DFT results

crystal & space group & case & functional & remark & result & experimental value \\
\hline
monoclinic Sn5Ge5Si2 & #8 & - & PET-OMat-S (machine-learned potential) & - & frequency of the lowest Γ-point optical mode (negative values denote imaginary frequencies) 32.73 cm-1 & - \\
hexagonal MoRu & #187 & - & LDA & - & frequency of the lowest Γ-point optical mode (negative values denote imaginary frequencies) 146.8 cm-1 & - \\
Zr2WTaSi4 & Pm & - & SevenNet-0 (machine-learned potential) & - & frequency of the lowest Γ-point optical mode (negative values denote imaginary frequencies) 85.38 cm-1 & - \\
orthorhombic CrFe3Ge8 & #21 & - & SevenNet-0 (machine-learned potential) & doubtful: it relaxed to a cell whose proportions differ from the given one's by over 8% & frequency of the lowest Γ-point optical mode (negative values denote imaginary frequencies) -34.06 cm-1 & - \\
1T-hafnium diselenide & - & (0001) plane strained biaxially by +1.5% & LDA & - & frequency of the lowest Γ-point optical mode (negative values denote imaginary frequencies) 98.02 cm-1 & - \\
rhombohedral magnesium silicon nitride & #160 & (0001) plane strained biaxially by +1.5% & PBE & - & frequency of the lowest Γ-point optical mode (negative values denote imaginary frequencies) 208.7 cm-1 & - \\
trigonal Cd2STe & #156 & - & PBEsol & - & frequency of the lowest Γ-point optical mode (negative values denote imaginary frequencies) 29.88 cm-1 & - \\
hexagonal WMoSe4 & #187 & - & LDA & - & frequency of the lowest Γ-point optical mode (negative values denote imaginary frequencies) 27.29 cm-1 & - \\
Sb2GaP2As & P3m1 & - & WC & - & frequency of the lowest Γ-point optical mode (negative values denote imaginary frequencies) -27.80 cm-1 & - \\
hexagonal lanthanum oxide & - & uniaxial ε_[1-100] = +1.5%, ε⊥ = 0 & PBEsol & - & frequency of the lowest Γ-point optical mode (negative values denote imaginary frequencies) 101.7 cm-1 & - \\
triclinic Si2Bi3PO14 & #1 & - & MACE-MPA-0 (machine-learned potential) & - & frequency of the lowest Γ-point optical mode (negative values denote imaginary frequencies) 52.48 cm-1 & - \\
monoclinic MgH4ZnO4 & #10 & (100) plane strained biaxially by +2.4% & PBE+D3(BJ) & - & frequency of the lowest Γ-point optical mode (negative values denote imaginary frequencies) 142.8 cm-1; direction-averaged optical dielectric constant 3.003; directionally averaged long-wavelength refractive index 1.733 & - \\
YNbO4 & P-4m2 & - & SevenNet-l3i5 (machine-learned potential) & - & frequency of the lowest Γ-point optical mode (negative values denote imaginary frequencies) -204.0 cm-1 & - \\
AuInS2 & P3m1 & - & PBEsol & - & frequency of the lowest Γ-point optical mode (negative values denote imaginary frequencies) 21.02 cm-1 & - \\
trigonal Zn3SSe2 & #156 & under uniaxial strain of +1% in the [1-100] direction & PBEsol & - & frequency of the lowest Γ-point optical mode (negative values denote imaginary frequencies) 47.29 cm-1 & - \\
Lu2Zr2O7 pyrochlore & - & - & SevenNet-0 (machine-learned potential) & - & frequency of the lowest Γ-point optical mode (negative values denote imaginary frequencies) -35.02 cm-1 & - \\
tetragonal CuIn2AsS2 & #119 & at the lattice parameters of CuIn2SbS2 & PBE+D3(BJ) & doubtful: differences from other cells or methods may come from unequal k-meshes, smearings or other settings & frequency of the lowest Γ-point optical mode (negative values denote imaginary frequencies) -34.91 cm-1 & - \\
Fe8CuNi3 & P-3m1 & - & EAM (force field) & - & frequency of the lowest Γ-point optical mode (negative values denote imaginary frequencies) 26.81 cm-1 & - \\
pyrargyrite silver thioantimonite & - & at a pressure of 1.5 GPa & PBE & - & frequency of the lowest Γ-point optical mode (negative values denote imaginary frequencies) 17.78 cm-1 & - \\
tetragonal K2TaNbO6 & #123 & - & MACE-MPA-0 (machine-learned potential) & - & frequency of the lowest Γ-point optical mode (negative values denote imaginary frequencies) -175.5 cm-1 & - \\
cubic Li2RhAl & #216 & - & PBEsol & - & frequency of the lowest Γ-point optical mode (negative values denote imaginary frequencies) 235.2 cm-1 & - \\
alpha-GeTe & R3m & - & PBEsol & - & frequency of the lowest Γ-point optical mode (negative values denote imaginary frequencies) 77.67 cm-1 & - \\
cubic nickel disilicide & #225 & under uniaxial strain of +3.6% in the [001] direction & PET-OMat-S (machine-learned potential) & - & frequency of the lowest Γ-point optical mode (negative values denote imaginary frequencies) 260.7 cm-1 & - \\
W2Mo5CrN8 & Pm & - & SevenNet-0 (machine-learned potential) & - & frequency of the lowest Γ-point optical mode (negative values denote imaginary frequencies) 27.57 cm-1 & - \\
SnZrTi2O8 & P-4m2 & - & MACE-MPA-0 (machine-learned potential) & - & frequency of the lowest Γ-point optical mode (negative values denote imaginary frequencies) -138.5 cm-1 & - \\
AlGaN2 & R-3m & - & PBE & - & frequency of the lowest Γ-point optical mode (negative values denote imaginary frequencies) 183.6 cm-1; direction-averaged optical dielectric constant 6.468; directionally averaged long-wavelength refractive index 2.543; Δn (ne − no) 0.016 & Al0.5Ga0.5N (alloy, P63mc): electronic permittivity = 4.4 (film, in the basal plane, infrared ellipsometry) \\
rhombohedral zinc silicon nitride & #160 & - & PET-MAD-S 1.6 (machine-learned potential) & - & frequency of the lowest Γ-point optical mode (negative values denote imaginary frequencies) 181.3 cm-1 & - \\
monoclinic SnSi4C2Ge3 & #8 & - & PET-OMat-S (machine-learned potential) & - & frequency of the lowest Γ-point optical mode (negative values denote imaginary frequencies) 60.10 cm-1 & - \\
tetragonal HfSi4C5 & #119 & - & PET-MAD-S 1.6+D3(BJ) (machine-learned potential) & - & frequency of the lowest Γ-point optical mode (negative values denote imaginary frequencies) 106.3 cm-1 & - \\
Sc2InN3 & I4/mmm & - & PET-OMat-S (machine-learned potential) & - & frequency of the lowest Γ-point optical mode (negative values denote imaginary frequencies) 130.8 cm-1 & - \\
monoclinic Sc4Ga3N7 & #12 & - & PBEsol & - & frequency of the lowest Γ-point optical mode (negative values denote imaginary frequencies) 43.13 cm-1 & - \\
WS2 & - & sheet, +1.6% uniaxial strain in its plane, at right angles to a shortest lattice vector & PBE & - & frequency of the lowest Γ-point optical mode (negative values denote imaginary frequencies) 282.9 cm-1 & - \\